Calculated properties

Task: estimate the MACE-MPA-0 (machine-learned potential) result for Gd1 S1 Se1 (No. 129) (shear strain of +3.38% between the [100] and [001] directions).
Answer: energy relative to the unstrained structure 2.908 meV atom⁻¹ and shearing stress (τ) 1.266 GPa

Task: estimate the DFT (PBE) result for tetragonal WSi2 (I4/mmm).
Answer: mean atomic volume 14 Å³/atom
When it is measured, the volume is 13.48 Å³/atom (diffraction).

Task: estimate the DFT (PBEsol) result for Au5 Cu3 Sn8 (No. 10) (+1% uniaxial deformation along [001]).
Answer: electronic density of states near the Fermi level (within about 0.4 eV) 0.351 states/eV per atom, energy relative to the unstrained structure 0.859 meV atom⁻¹ and tension-positive uniaxial stress 1.354 GPa

Q: What does DFT (r2SCAN) give for Ge2 Zn3 (No. 127) (at the lattice parameters of Hf$_3$Ge$_2$)?
A: The average nearest-neighbour interatomic distance is 2.589 Å and the average first-shell bond length around the Zn site is 2.723 Å.

Q: What does Tersoff (force field) give for Be1 O1 (No. 216) ((111) plane strained biaxially by -0.8%)?
A: The energy relative to the unstrained structure is 1.644 meV atom⁻¹ and the mean in-plane normal stress in the tension-positive convention is -4.500 GPa.

Task: estimate the MACE-MPA-0 (machine-learned potential) result for Ag4 In1 (No. 68) (remark: without LO-TO splitting).
Answer: highest optical phonon frequency at Γ 164 cm^-1

Q: What does MS2 give for Hf1 Nb1 O4 (No. 115) (remark: doubtful: it includes the strain energy of another functional's geometry)?
A: The formation energy is -3.0 eV per atom.

Task: estimate the rev-vdW-DF2 result for Pd2Si (P-62m) (at 7.5 GPa).
Answer: mean atomic volume 14 Å³/atom
Experimentally, Pd2Si (P-62m) at ambient pressure has a volume of 13.94 Å³/atom (diffraction).

Task: estimate the WC result for Nb2CN (P4/mmm) (+2.25% shear strain between [110] and [001]).
Answer: mean Fermi velocity ⟨v$_F$⟩ 7.933 10⁵ m/s

Task: estimate the MACE-MPA-0 (machine-learned potential) result for Bi1 Hf2 Na1 O6 (No. 146).
Answer: mean atomic volume 14 Å³/atom

Task: estimate the DFT (PBEsol) result for K1 Mg1 N2 Sc1 (No. 115).
Answer: static ε$_r$ 12

Q: What does rSCAN give for rhombohedral perovskite RbGeI$_3$ (+3% equibiaxial strain in (10$\bar{1}$0), other strain components zero) (remark: doubtful: the k-mesh, or the interpolation on it, may be too coarse)?
A: The hole effective mass (harmonic mean over directions) is 0.253 m₀ and the energy relative to the unstrained structure is -8.891 meV atom⁻¹.

Task: estimate the DFT-LDA result for AgIn (P4/mmm) (+1% biaxial strain in the (100) plane).
Answer: electronic density of states near the Fermi level (within about 0.2 eV) 0.332 states/eV per atom and mean Fermi velocity ⟨v$_F$⟩ 11.93 10⁵ m/s

Task: estimate the PBE0 result for zinc-blende HgSe (F-43m) (-2.4% biaxial strain in the (111) plane).
Answer: computed E$_g$ 0.0 eV
As measured, unstrained HgSe (F-43m) has a band gap of 0.0 eV (zero-gap material).

Task: estimate the DFT (PBEsol) result for K2 Mo1 O6 Ti1 (No. 38) (remark: doubtful).
Answer: hole effective mass (harmonic mean over directions) 1.801 m₀

Q: What does PBE+D3(BJ) give for S3 Se5 Sn4 (No. 156)?
A: The CBM effective mass is 0.30 m₀.

Task: estimate the DFT (PBE) result for Pb1 Sb2 Si1 (No. 156) (remark: doubtful: it includes the strain energy of another functional's geometry).
Answer: formation energy 0.3 eV per atom

Task: estimate the SevenNet-0 (machine-learned potential) result for Al1 C1 Cr1 Ti1 (No. 156) (+3% uniaxial deformation along [0001]).
Answer: energy relative to the unstrained structure 5.986 meV atom⁻¹ and tension-positive uniaxial stress 5.085 GPa

Q: What does HSE06@PBE give for Ba1 Cd1 O1 S1 (No. 63) (at the lattice parameters of BaZnOS)?
A: The computed E$_g$ is 3.1 eV.

Q: What does MACE-MPA-0 (machine-learned potential) give for In1 Li1 O1 (No. 111)?
A: The mean atomic volume is 17 Å³/atom.

Task: estimate the PBE+D3(BJ) result for In4P2AsSb (P-4m2) (-1.5% biaxial strain in the (001) plane) (remark: without LO-TO splitting).
Answer: highest optical phonon frequency at Γ 314 cm^-1

Task: estimate the revPBE result for Al1 O6 Sr2 Ta1 (No. 123) (shear strain of +2.4% between the [001] and [100] directions) (remark: doubtful).
Answer: hole effective mass (harmonic mean over directions) 1.290 m₀

Task: estimate the hybrid DFT (HSE06) result for Cd3 Mg1 O6 Zn2 (No. 157).
Answer: computed minimum direct energy gap 1.787 eV

Q: What does TPSS give for Nb1 Ta1 (No. 123) (at the lattice parameters of ZrTa)?
A: The electronic density of states near the Fermi level (within about 0.2 eV) is 1.400 states/eV per atom and the mean Fermi velocity ⟨v$_F$⟩ is 4.573 10⁵ m/s.